Formula  Space group  Theory  Remark  Formation enthalpy [eV/atom]  experiment
cubic perovskite BaSiO3  Pm-3m  RPA@r2SCAN  -  -2.8  BaSiO3 (P212121): formation enthalpy = -1623.6 kJ/mol (298 K)
ScCuZnAl  F-43m  PET-OMAD-S (machine-learned potential)  -  -0.4  -
Te1 Ti1  P-6m2  DFT-PBEsol  -  -0.7  -
Ga3 Sr2 Zn1  Pmm2  optB88-vdW  -  -0.5  -
In4 N2 P1 Sb1  P-4m2  DFT-PBEsol  -  0.2  -
Cr5Ru3  P4/mmm  DFT-r2SCAN  -  0.3  -
Sc2In2YN5  R3m  DFT (LDA)  doubtful: it includes the strain energy of another functional's geometry  -1.3  -
Au1 Ba2 Sb1  Fm-3m  PET-OMat-S (machine-learned potential)  -  -0.9  -
Al6 Hf2 Ti3 Zr1  C2/m  WC  doubtful: it includes the strain energy of another functional's geometry  -0.4  -
Cu1 Ni1 Te1  F-43m  r2SCAN+rVV10  -  -0.1  -
Au1 B1 Cu1 Ga1 O4  I-4  PBEsol+D3(BJ)  doubtful: it includes the strain energy of another functional's geometry  -1.2  -
In3 Rh2 Sc3  P-62m  PET-OMAD-S (machine-learned potential)  -  -0.7  -
Ga1 N4 Sc2 Y1  Pmm2  r2SCAN+rVV10  -  -1.5  -
Cd1 Mg1 Sb4 Si2  I-4  PBEsol+D3(BJ)  -  0.1  -
Ag2 Cu2 Rh1  C2/m  OFR2  -  0.2  -
Ag4 Ga3 Si1 Y2  Amm2  MACE-MPA-0 (machine-learned potential)  -  -0.4  -
Co1 Cu8 Ir1 Ni2  I4/mmm  SevenNet-l3i5 (machine-learned potential)  -  0.1  -
B2 C1 Pt2 Y1  I4/mmm  PET-OMat-S (machine-learned potential)  -  -0.7  -
Au2 In1 Ni1  I4/mmm  AM05  doubtful: it includes the strain energy of another functional's geometry  0.0  -
Pb3S2BrCl  Cm  PET-OMat-S (machine-learned potential)  -  -0.8  -
Cd1 Ge1 Se4 Zn1  I-4  rSCAN  doubtful: it includes the strain energy of another functional's geometry  -0.6  -
Hg1 Mg2 O3  Cmcm  AM05  doubtful: it includes the strain energy of another functional's geometry  -1.8  -
Cd2 Gd2 Ge4 Ni1 Pt1  C222  DFT-r2SCAN  -  -0.5  -
Ga1 Rh1 Ru1 Ta1  F-43m  RPA@r2SCAN  -  -0.6  -
Cr1 F6 Fe1  R-3  DFT-HSE06  not the ground state  -2.9  -
ZrTi3C4  Pm-3m  DFT-HSE06  -  -0.9  -
O4 Se1 Sr1  I4_1/amd  DFT-PBEsol  -  -1.7  O4 Se1 Sr1 (P21/c): formation enthalpy = -1143 kJ/mol (298 K)
Al1 O2 Rb1  I-42d  r2SCAN+D3(BJ)  -  -2.8  -
Ag3 Al1 Ga2 Se6  P31m  PET-OMat-S (machine-learned potential)  -  -0.4  -
Hf1 Ru2 Si2  I4/mmm  r2SCAN+rVV10  -  -0.8  -
C15b ZrNi5  -  DFT-r2SCAN  -  -0.3  formation enthalpy = -209.9 kJ/mol, or -0.3625 eV/atom (powder, calorimetry)
I1 O6 Pt1 Rb1  P312  DFT-PBEsol  -  -0.8  -